Calculated properties

Task: estimate the HSEsol result for GdAgGe (P-62m).
Answer: lattice constant a 7.106 Å and lattice constant c 4.226 Å
Measurements on it find a = 7.17, c = 4.241 Å (hexagonal ZrNiAl-type, single crystal, 300 K, powder XRD).

Q: What does vdW-DF3-opt2 give for zircon-type lutetium vanadate (I41/amd)?
A: The lattice constant a is 7.034 Å and the lattice constant c is 6.223 Å.
As measured, it has a = 7.027, c = 6.231 Å (295 K, powder XRD).

Task: estimate the PBE0 result for C15 ZrFe2.
Answer: net magnetic moment 1.3 μB/atom
In experiments on ZrFe2 (Fd-3m), the saturation moment per atom is 1.07 μB (C15).

Task: estimate the DFT (r2SCAN) result for Cr2N (P-31m).
Answer: formation energy -0.4 eV/atom
In the lab, it shows a formation enthalpy of -125.52 kJ/mol (298 K).

Q: What does r2SCAN+rVV10 give for TiAu2 (I4/mmm)?
A: The volume is 17 Å³/atom.
Measurements on TiAu2 (I4/mmm) find a volume of 16.74 Å³/atom (diffraction).

Q: What does LAK give for monoclinic zirconium(IV) oxide (P21/c)?
A: The elastic constant C33 is 276 GPa, the elastic constant C44 is 73.0 GPa and the elastic constant C66 is 116 GPa.

Q: What does hybrid DFT (HSE06) give for beta-AgI (P63mc)?
A: The theoretical band gap is 2.5 eV.
Experimentally, AgI (P63mc) has a band gap of 2.8 eV (wurtzite, 300 K).

Q: What does optB86b-vdW give for CsCl-type TiFe?
A: The bulk modulus is 203 GPa.

Task: estimate the RPBE result for rhombohedral silver tantalate (R3c).
Answer: formation energy -1.8 eV/atom

Q: What does vdW-DF3-opt2 give for CuSO4 (Pnma)?
A: The lattice constant a is 8.427 Å, the lattice constant b is 6.658 Å and the lattice constant c is 4.886 Å.
As measured, CuSO4 (Pnma) has a = 8.409, b = 6.709, c = 4.833 Å (crystal structure refinement, on the paper's own axes).

Task: estimate the r2SCAN+rVV10 result for K3GdF6 (P21/c).
Answer: net magnetic moment 0.7 μB/atom

Q: What does DFT (PBE) give for cubic Laves phase HfV2?
A: The formation energy is 0.0 eV/atom.

Task: estimate the r2SCAN0 result for rock-salt lithium chloride (Fm-3m) (at the r2SCAN geometry).
Answer: theoretical band gap 9.1 eV
Measurements on it find a band gap of 9.4 eV (NaCl structure).

Task: estimate the HSEsol result for RbCuZrS3 (Cmcm).
Answer: theoretical least direct gap 1.45 eV
Measurements on it find a band gap of 1.44 eV (diffuse reflectance).

Task: estimate the hybrid DFT (HSE06) result for antifluorite dimagnesium plumbide.
Answer: formation energy -0.1 eV/atom
In experiments on it, the formation enthalpy is -0.1821 eV/atom.

Task: estimate the BEEF-vdW result for stibnite diantimony trisulfide (Pnma).
Answer: volume 27 Å³/atom
In experiments on it, the volume is 24.22 Å³/atom (128 K, diffraction).

Q: What does r2SCANh give for Sr(NO3)2 (strontium dinitrate) (Pa-3)?
A: The theoretical least direct gap is 5.51 eV.

Q: What does AM05 give for LaCoGe3 (I4mm)?
A: The lattice constant a is 4.295 Å and the lattice constant c is 9.775 Å.
As measured, LaCoGe3 (I4mm) has a = 4.351, c = 9.872 Å (tetragonal BaNiSn3 type, 300 K, powder X-ray diffraction).

Q: What does r2SCAN+rVV10 give for brucite MDH?
A: The volume is 8 Å³/atom.
Measurements on it find a volume of 8.20 Å³/atom (diffraction).

Task: estimate the r2SCAN+D4 result for B1 rubidium chloride.
Answer: highest phonon at Γ with LO-TO splitting 175 cm⁻¹ and LO phonon at Γ 175 cm⁻¹
Experiment gives it a zone-centre LO phonon of 171 cm⁻¹.

Task: estimate the hybrid DFT (HSE06) result for B2 NiAl (Pm-3m).
Answer: formation energy -0.7 eV/atom
When it is measured, the formation enthalpy is -121 kJ/mol.

Task: estimate the revPBE result for NaH (Fm-3m).
Answer: formation energy -0.1 eV/atom
In experiments on it, the formation enthalpy is -56 kJ/mol (298 K, calorimetry).

Q: What does optB86b-vdW give for YAlO3 (Pnma)?
A: The isotropic shear modulus is 120 GPa, the isotropic Young's modulus is 299 GPa, the isotropic Poisson's ratio is 0.248, the elastic constant C11 is 300 GPa, the elastic constant C12 is 127 GPa and the elastic constant C13 is 122 GPa.

Q: What does rev-vdW-DF2 give for spinel zinc chromite?
A: The isotropic shear modulus is 62.9 GPa, the isotropic Young's modulus is 170 GPa, the isotropic Poisson's ratio is 0.348, the elastic constant C11 is 256 GPa, the elastic constant C12 is 151 GPa and the elastic constant C13 is 151 GPa.